Simulation summary

Task: estimate the vdW-DF-cx result for ordered Mg0.5Zn0.5O [#6].
Answer: calculated minimum direct energy gap 1.792 eV
In experiments on Mg0.5Zn0.5O (alloy, P63mc), the band gap is 4.5 eV (film).

Task: estimate the DFT (PBE) result for BN2Sc [#160] (on the lattice of AlBN2).
Answer: calculated minimum direct energy gap 2.805 eV

Task: estimate the HSEsol result for a nanosheet of indium gallium aluminum sulfide In2GaAl3S9.
Answer: calculated minimum direct energy gap 2.509 eV

Task: estimate the AM05 result for the scandium indium nitride Sc5InN6 [#65] (+2% biaxial strain in the (100) plane, other dimensions held).
Answer: calculated minimum direct energy gap 0.458 eV

Task: estimate the HSE06@PBE result for cubic PbHfO3 [Pm-3m].
Answer: calculated minimum direct energy gap 3.517 eV
Experimentally, PbHfO3 (perovskite, Pbam) has a band gap of 3.4 eV (optical measurement).

Q: What does GW (G0W0 from PBE) give for rhombohedral cesium germanium chloride?
A: The calculated minimum direct energy gap is 3.762 eV.

Q: What does HSEsol give for a nanosheet of Sb2Se2Te (remark: doubtful)?
A: The calculated minimum direct energy gap is 1.413 eV.

Task: estimate the GFN1-xTB (tight binding) result for MoSSe [P-6m2] (+1% uniaxial strain along [0001], other dimensions held) (remark: doubtful: it relaxed to a cell whose proportions differ from the given one's by over 8%).
Answer: calculated minimum direct energy gap 0.550 eV

Q: What does hybrid DFT (HSE06) give for Ge2SbScTe5 [#156] (-1% biaxial strain in the (0001) plane)?
A: The calculated minimum direct energy gap is 0.656 eV.

Q: What does HSE06@PBE give for cubic LaAlO3 [Pm-3m] (+2% uniaxial strain along [110], other dimensions held)?
A: The calculated minimum direct energy gap is 5.133 eV.
Experimentally, unstrained LaAlO3 (perovskite, R-3c) has a band gap of 5.6 eV.

Q: What does GW (G0W0 from PBEsol) give for ordered GeSe0.5S0.5 [#26]?
A: The calculated minimum direct energy gap is 1.413 eV.
As measured, GeSe0.5S0.5 (alloy, Pnma) has a smallest direct gap of 1.38 eV (polarised absorption and photoreflectance).

Q: What does PBE+D3(BJ) give for InS (indium monosulfide) [#160]?
A: The calculated minimum direct energy gap is 0.752 eV.
In the lab, InS (orthorhombic, Pnnm) shows a smallest direct gap of 2.58 eV (single crystal, 10 K, optical absorption).